Computed values

PBEsol predicts that In2Ga3AlSb6 (Pmm2) has a modulus of rigidity (Hill average) of 25.82 GPa, a Young's modulus E in the Hill approximation of 65.66 GPa, a ν_VRH of 0.272, a theoretical Vickers hardness (Hv, empirical model) of 3.898 GPa, an isotropic aggregate VP of 3.904 km/s and a S-wave velocity of the polycrystalline material of 2.185 km/s.
GAM predicts that Mg2TeO5 (Cmcm) has a cell volume per atom of 12 Å^3/atom.
PET-OMAD-S+D3(BJ) (machine-learned potential) predicts that TiSnO4 (I-4m2) (+3% biaxial strain parallel to (001)) has a ΔE vs. the undeformed cell of 15.72 meV/atom and an average in-plane stress (tensile positive) of 6.686 GPa.
r2SCAN predicts that Mg4HfSiO8 (F-43m) (remark: without LO-TO splitting) has a top zone-centre optical mode of 850 cm-1.
HSE06 gives Mg2InPN4 (Pmn21) (remark: doubtful: it includes the strain energy of another functional's geometry) an E_f of -0.7 eV per atom.
BEEF-vdW predicts that 2H-SnS2 (P-3m1) (+1.6% biaxial strain in the (10-10) plane, other dimensions held) has a calculated smallest direct gap of 1.837 eV. Measurements on unstrained SnS2 (CdI2 type (C6), P-3m1) find a smallest direct gap of 2.88 eV (direct transition, optical absorption).
PET-OMAD-S (machine-learned potential) gives AlB2-type HfB2 (P6/mmm) (+3% uniaxial strain along [11-20]) a cell volume per atom of 10 Å^3/atom. When unstrained HfB2 (P6/mmm) is measured, the volume is 9.90 Å³/atom (diffraction).
PBEsol predicts that LaGa2Al4 (Cmmm) has a density of states within about 0.2 eV of the Fermi energy of 0.576 states/eV per atom.
SevenNet-0 (machine-learned potential) gives HfNbN2 (P-3m1) a frequency of the lowest Γ-point optical mode (negative values denote imaginary frequencies) of 83.68 cm-1.
LDA predicts that Y4Se3STe2 (C2) (remark: doubtful: it includes the strain energy of another functional's geometry) has an E_mix (ref. Y2Se2Te and Y2S2Te, both Immm) of 3.752 meV/atom.
r2SCAN predicts that TaRh (Cmcm) has a cell volume per atom of 16 Å^3/atom.
PBEsol predicts that MnCr2CuN (P4/mmm) has an E_f of -0.2 eV per atom.
PET-OMAD-S (machine-learned potential) predicts that VPd7 (I4/mmm) (+2% [110] uniaxial strain, lateral dimensions fixed) has a ΔE vs. the undeformed cell of 5.102 meV/atom and a uniaxial stress σ (positive in tension) of 5.529 GPa.
DD-r2SCANH predicts that copper indium sulfide (C2/m) has a calculated bandgap of 2.3 eV. When CuInS2 (I-42d) is measured, the band gap is 1.5 eV (optical absorption and thermoreflectance).
PET-MAD-S 1.6 (machine-learned potential) gives InGa2AlSb4 (P-42m) an E_f of -0.2 eV per atom.
PBEsol gives ZrCoNiZn (F-43m) (-0.5% uniaxial strain along [111]) (remark: without LO-TO splitting) a top zone-centre optical mode of 235 cm-1.
PBEsol predicts that CsGaCdBr6 (P312) has a cell volume per atom of 37 Å^3/atom.
LDA gives GaSe (P63/mmc) (started as NiAs type) (remark: doubtful: it includes the strain energy of another functional's geometry) a total-energy difference E − E_P63/mmc of 157.2 meV/atom.
DSH+SOC predicts that Pb5S2Se3 (I4/mmm) (+1.5% biaxial strain parallel to (001)) has a calculated bandgap of 0.3 eV.
optB88-vdW gives TaNb3BiN3 (Cm) a density of states within about 0.2 eV of the Fermi energy of 0.353 states/eV per atom.
TPSS gives NaBZrO4 (I-4) (remark: doubtful: it includes the strain energy of another functional's geometry) an E_f of -2.6 eV per atom.
PBEsol+D3(BJ) predicts that Rb2ClBr (P4/mmm) has a calculated smallest direct gap of 4.739 eV.
PET-OMat-S (machine-learned potential) predicts that MoSn2 (I4/mcm) has a modulus of rigidity (Hill average) of 74.52 GPa, a Young's modulus E in the Hill approximation of 184.0 GPa, a c11 of 212.8 GPa, a c12 of 62.58 GPa, a c13 of 53.55 GPa and a c33 of 280.2 GPa.
r2SCAN+SOC gives VPbO2 (R-3m) (uniaxially strained by +3% along [1-100]) a magnetic moment of 0.5 μB per atom.
PBEsol gives titanium nitride (P-6m2) (constrained to the MoN lattice) a frequency of the lowest Γ-point optical mode (negative values denote imaginary frequencies) of 420.3 cm-1.
rSCAN predicts that IrAl (P3m1) has a density of states within about 0.2 eV of the Fermi energy of 0.532 states/eV per atom.
PBEsol predicts that YInN2 (Pmn21) (remark: doubtful) has a directionally averaged hole effective mass (harmonic mean) of 1.192 m_0.
PBEsol predicts that Sr2AgAuO4 (C2/m) (+0.5% biaxial strain parallel to (100)) has a ΔE vs. the undeformed cell of 0.311 meV/atom and an average in-plane stress (tensile positive) of 0.651 GPa.
HSE06 predicts that Cs2PuBr5Cl (Cm) (remark: doubtful: it includes the strain energy of another functional's geometry) has an E_mix (ref. Cs2PuCl6 and Cs2PuBr6, both P-3m1) of 1.249 meV/atom.
r2SCAN gives SnSi6C2Ge5 (R3m) an E_f of 0.3 eV per atom.
optB88-vdW gives Lu2Ni2Al (Immm) a density of states within about 0.2 eV of the Fermi energy of 0.661 states/eV per atom.
r2SCAN gives CoPdNi2N (P4/mmm) (remark: not the ground state; doubtful) a c44 of 54.47 GPa, a max. Γ phonon freq. (computed cell) of 640.1 cm-1, a ν_VRH of 0.362, an isotropic aggregate VP of 5.761 km/s, a S-wave velocity of the polycrystalline material of 2.682 km/s and a Debye characteristic temperature from elastic data of 407.0 K.